Experimentally, CuCNS (3-layer polytype, R3m) has a highest zone-centre phonon of 2173 cm⁻¹ (powder, Raman). Calculations on CuCNS in P63mc with GGA-PBEsol (remark: without LO-TO splitting) yield a top zone-centre optical mode of 2197 1/cm. Calculations on orthorhombic PbGeO4 in Cmmm with LDA (VWN) yield a theoretical VBM–CBM gap of 0.0 eV. Calculations on trigonal SnSi3 in P3m1 with vdW-DF-C09 (remark: without LO-TO splitting) yield a top zone-centre optical mode of 462 1/cm. Calculations on NiVAlO4 in Imma with r²SCAN yield a largest on-site spin moment of 1.770 μB. With GGA-PBE, we obtain for tetragonal SnNbSr2O6 in P4/mmm a cell length a of 4.105 Å, a lattice parameter c of 8.273 Å, a crystal density of 5.752 g/cm³ and a mean distance to the closest neighbouring atom of 2.207 Å. With r²SCAN, we obtain for rhombohedral Al3LuO6 in R3 (-1.6% strain applied along the [1-100] axis) an average electron effective mass of 0.40 m0. With GGA-PBEsol, we obtain for monoclinic Ni3PtGeSi3 in Pm (biaxially strained by +2.4% in the (010) plane) a longest Ge bond length in the first coordination shell of 2.597 Å and a strain component in the direction normal to (010) of -3.347 %. Calculations on WMoAsP in Pmm2 (+4.5% uniaxial strain along [010], other dimensions held) with GGA-PBE yield a theoretical VBM–CBM gap of 0.0 eV. Calculations on cubic NbSnBaKO6 in F-43m with GGA-PBEsol yield a cell volume per atom of 13 Å^3/atom. Calculations on Co3Bi2S2 in C2/m with SevenNet-0 (machine-learned potential) yield a modulus of rigidity (Hill average) of 9.95 GPa, a Young's modulus E in the Hill approximation of 26.81 GPa, a ν_VRH of 0.347, a longitudinal wave velocity of the polycrystalline aggregate of 2.326 km/s, a shear sound speed (polycrystalline) of 1.125 km/s and a ΘD (elastic) of 139.0 K. With GGA-PBE, we obtain for CeNi2SiGe in I4mm (+3.38% shear strain between [001] and [110]) a mean distance to the closest neighbouring atom of 2.476 Å, a distance from nickel to the closest atom in its first coordination shell of 2.314 Å and a longest Ni bond length in the first coordination shell of 2.403 Å. With GGA-PBEsol, we obtain for orthorhombic SnSiO4 in Cmmm (same cell size and shape as SnGeO4) a compression modulus of 159 GPa. Calculations on Cu in Fm-3m (+0.8% biaxial strain in the (001) plane) with GFN1-xTB (tight binding) yield an E_strained − E_unstrained of 0.112 meV atom⁻¹ and a mean in-plane stress σ∥ (positive = tensile) of 0.243 GPa. With SCAN, we obtain for hexagonal V2Ti3Ge3 in P63/mcm (+0.8% strain applied along the [0001] axis) a DOS within ~0.4 eV of EF of 0.677 states/eV per atom. Calculations on tetragonal ZnSc2Si in P4/mmm (under 1.5 GPa) with LDA yield a theoretical VBM–CBM gap of 0.0 eV. Calculations on orthorhombic InGaN2 in Pmc21 (Pm-ordered, unlike-pair fraction 67%) with PBE+D4 (remark: doubtful: it includes the strain energy of another functional's geometry) yield a relative energy vs. P3m1 ordering of -47.57 meV atom⁻¹.